Computed values

r²SCAN gives the (010) surface of orthorhombic TiO<sub>2</sub> (space group Pnma, orthorhombic) (9.4 Å thick layer) (remark: doubtful: it includes the strain energy of another functional's geometry) a surface energy γ of 0.64 J/m². In experiments on TiO2 (rutile, P42/mnm), the mean surface energy is 2.2 J/m² (surface enthalpy).
GGA-PBE predicts that monoclinic ordered LiAl<sub>0.25</sub>Ga<sub>0.75</sub>O<sub>2</sub> (space group C2, monoclinic) has a heat of formation of -2.20 eV/atom.
r²SCAN gives the (11-20) surface of rhombohedral ordered Sn<sub>0.5</sub>Ge<sub>0.5</sub>Te (space group R3m, rhombohedral) (6.4 Å thick layer) (remark: doubtful: it includes the strain energy of another functional's geometry) a surface energy γ of 0.33 J/m².
r2SCAN+D3(BJ)-ATM gives a 2D slab of orthorhombic NbMoSe<sub>4</sub> (space group Pmma, orthorhombic) (thickness of 4 layers) an electronic density of states near the Fermi level (within about 0.2 eV) of 0.544 states/eV per atom.
revPBE gives hexagonal Hf<sub>2</sub>N<sub>2</sub>S (space group P6<sub>3</sub>/mmc, hexagonal) (remark: doubtful: it includes the strain energy of another functional's geometry) a heat of formation of -1.77 eV/atom.
GGA-PBEsol gives Al3InPAs2Sb (space group Amm2) a calculated energy gap of 0.00 eV.
PBE+D3(BJ) gives a 2D slab of monoclinic W<sub>3</sub>S<sub>4</sub>Se<sub>2</sub> (space group Cm, monoclinic) (thickness of 2 layers) a calculated energy gap of 1.21 eV.
optB88-vdW predicts that a neutral Nb monovacancy in tetragonal NbWAl<sub>6</sub> (space group P4/mmm, tetragonal) (calculated in a cell of 32 atoms) (remark: doubtful: the average over energy may be far from the value at the Fermi level itself, and can even change the other way) has an electronic density of states near the Fermi level (within about 0.4 eV) of 0.388 states/eV per atom.
GGA-PBE predicts that GaAlO3 (space group R32) has an a of 4.941 Å and a c of 13.37 Å.
GGA-PBEsol predicts that a Zn dopant on an Al site in orthorhombic AlTaO<sub>4</sub> (space group Cmmm, orthorhombic) (1 out of 4) has a calculated max. energy gap near E<sub>F</sub> of 2.085 eV and a calculated E<sub>LUMO</sub> − E<sub>HOMO</sub> of 0.000 eV.
GGA-PBEsol gives the (11-20) surface of hexagonal LiBC (space group P6<sub>3</sub>/mmc, hexagonal) (8.2 Å thick layer) an ionization potential of 4.54 eV.
PBE+D3(BJ) gives a 2D slab of rhombohedral ordered In<sub>0.5</sub>Ga<sub>0.5</sub>S (space group R3m, rhombohedral) (thickness of 2 layers) (remark: doubtful) an ionization potential of 6.32 eV.
GGA-PBE predicts that the (010) surface of monoclinic ordered Hf<sub>0.5</sub>Ti<sub>0.5</sub>Si (space group P2<sub>1</sub>/m, monoclinic) (7.4 Å thick layer) has an electronic density of states near the Fermi level (within about 0.2 eV) of 0.566 states/eV per atom.
CHGNet 0.3.0 (machine-learned potential) predicts that hexagonal ZrN (space group P6<sub>3</sub>/mmc, hexagonal) has an average volume per atom of 12.2 A^3/atom. Experimentally, ZrN (Fm-3m) has a volume of 11.99 Å³/atom (diffraction).
GGA-PBE predicts that the (001) surface of TiB (space group Pnma) (9.1 Å film) has an electronic density of states near the Fermi level (within about 0.2 eV) of 0.726 states/eV per atom.
SevenNet-l3i5 (machine-learned potential) gives neutral O in an interstitial position in trigonal Se (space group P3<sub>1</sub>21, trigonal) (27-site supercell, all Δμ = 0 relative to the elemental phases) (remark: doubtful: it includes the strain energy of another functional's geometry) an energy of formation of 0.19 eV.
GGA-PBE predicts that the (100) surface of monoclinic YSc<sub>4</sub>N<sub>5</sub> (space group C2/m, monoclinic) (14.1 Å thick layer) has an ionization potential of 3.81 eV.
PBE+D4 gives the (110) surface of tetragonal ordered RbBr<sub>0.5</sub>I<sub>0.5</sub> (space group P4/mmm, tetragonal) (17.7 Å thick layer) (remark: doubtful: it includes the strain energy of another functional's geometry) a surface energy γ of 0.12 J/m².
GGA-PBEsol predicts that a neutral Hf monovacancy in orthorhombic ordered Hf<sub>0.5</sub>Zr<sub>0.5</sub>O<sub>2</sub> (space group Pmmn, orthorhombic) (calculated in a cell of 48 atoms) has an average outward displacement of the defect's nearest neighbors of 0.214 Å and a greatest distance moved by any host atom of 0.254 Å.
GGA-PBE gives the (110) surface of tetragonal BiTaO<sub>4</sub> (space group I4<sub>1</sub>/amd, tetragonal) (5.3 Å thick layer) (remark: doubtful: it includes the strain energy of another functional's geometry) a surface energy γ of 0.47 J/m².
GGA-PBE predicts that zeta-Fe<sub>2</sub>N has a total magnetic moment per atom of 0.99 μB/atom. As measured, it has a saturation moment per atom of 0.033 μB (ζ).
DFT-LDA gives cubic Ca<sub>4</sub>SiI<sub>4</sub> (space group P-43m, cubic) a CBM effective mass of 0.18 m_e.
PET-OMat-S (machine-learned potential) gives In2GaSb3 (space group Imm2) a Debye temperature (elastic) of 193.5 K.
GGA-PBE gives the (010) surface of GeSiO4 (space group P21212) (7.0 Å film) an average distance from each atom to its closest neighbor of 1.721 Å, an extent of the slab's atomic coordinates along the surface normal of 6.583 Å and a shortest interatomic distance of 1.641 Å.
PET-OMat-S (machine-learned potential) gives the neutral Ag self-interstitial in trigonal Li<sub>3</sub>Ag<sub>3</sub>Cl<sub>5</sub>Br (space group P3m1, trigonal) (36-site supercell, all Δμ = 0 relative to the elemental phases) an energy of formation of 1.49 eV.
GGA-PBEsol predicts that a Ga dopant on a Si site (site 3 of 4) in monoclinic Pt<sub>3</sub>PdSi<sub>4</sub> (space group Pm, monoclinic) (1 out of 16) has an a of 5.587 Å, a b-axis length of 3.556 Å, a c of 5.979 Å, a mean dopant-site bond length (CN = 8) of 2.645 Å and a change in average atomic volume of 0.317 %.
GGA-PBEsol gives a neutral Cr vacancy (4-fold site) in Cr2F5 (space group C2/c) (28-atom cell) a net spin magnetic moment per cell of 22 Bohr magnetons and a largest local spin magnetic moment μ<sub>spin</sub> of 2.883 Bohr magnetons.
r2SCAN+rVV10 gives a neutral Mo vacancy in Ti2MoSi6 (space group C222) (36-atom cell, from the pure elements) an energy of formation of 4.24 eV.
GGA-PBE predicts that monoclinic HfTi<sub>2</sub> (space group C2/m, monoclinic) has a calculated energy gap of 0.00 eV.
HSE gives a 2D slab of Sn<sub>3</sub>S<sub>4</sub>Se<sub>2</sub> a calculated max. energy gap near E<sub>F</sub> of 1.894 eV and a calculated E<sub>LUMO</sub> − E<sub>HOMO</sub> of 1.894 eV.
GGA-PBEsol gives a sheet of HfS3 (space group P21/m) (2 layers) an electron affinity of 4.93 eV.
PBE+rVV10L gives a 2D slab of rhombohedral GeBiInTe<sub>4</sub> (space group R3m, rhombohedral) (1L) (remark: doubtful) an ionization potential of 5.02 eV.